In the lab, HfO2 (P21/c) shows a volume of 11.53 Å³/atom (diffraction). cotunnite HfO2 (space group Pnma) was studied in r2SCAN, where its volume per atom equals 9.8 Å³ per atom.
CoNiP (space group P4/nmm) (+3% biaxial strain in the (100) plane) was studied in PBEsol, where its volume per atom equals 10.8 Å³ per atom.